With r²SCAN+D3(BJ), we obtain for 4H-tin disulfide [P6₃mc] an effective mass of electrons of 0.40 mₑ.
Experimentally, unstrained Ba2ZnN2 (I4/mmm) has a = 4.152, c = 13.055 Å (diffraction). With GGA-PBEsol, we obtain for Ba2ZnN2 [I4/mmm] (-3% biaxial strain in the (100) plane) a c-axis lattice parameter of 12.43 Å, a volumetric mass density of 5.815 g/cm^3, an average nearest-neighbor distance ⟨dNN⟩ of 2.087 Å, a maximum distance from Ba to its first-shell neighbors of 2.912 Å and a perpendicular strain ε⊥ along the (100) normal of 2.536 %.
With GGA-PBE, we obtain for V3O4 [Fd-3m] (on the lattice of Fe3O4) an average nearest-neighbor distance ⟨dNN⟩ of 1.947 Å and an average distance from the V site to its first coordination shell of 2.015 Å.
Calculations on Si₃GeSn₂ [Cm] with LAK yield a cell volume per atom of 25.8 Å³/atom.
Calculations on SnZn₂S₃ [P3m1] with MACE-MPA-0 (machine-learned potential) (remark: without LO-TO splitting) yield a maximum zone-center phonon frequency (no LO-TO splitting) of 312 cm-1.
Calculations on TiO [P63/mmc] with RPBE yield an electronic density of states near the Fermi level (within about 0.2 eV) of 0.173 states/eV per atom and a ⟨vF⟩ of 2.000 10⁵ m/s.
Experiment gives CsBr (Pm-3m) a band gap of 7.3 eV. Calculations on cesium bromide (CsBr) [P6₃/mmc] with r²SCAN+D3(BJ) yield a calculated direct band gap of 4.677 eV.
With GLLB-SC, we obtain for beta-yttrium disilicate [C2/m] (+1.5% biaxial strain in the (100) plane) a calculated direct band gap of 8.848 eV.
Calculations on GeAs₂S₂Te₂ [I4̄m2] with HSE06 hybrid DFT yield a calculated energy band gap of 0.00 eV.
Calculations on Pt₂CuIn [P4/mmm] with GGA-PBEsol yield an E_f of -0.37 eV/atom.
Calculations on titanium orthosilicate (TiSiO₄) [F4̄3m] with PBE+U (remark: doubtful) yield a harmonic mean of the directional hole effective masses of 1.671 mₑ.
Calculations on BST50 (BaSrTi₂O₆) [I4mm] with GGA-PBEsol yield an effective mass of electrons of 0.58 mₑ.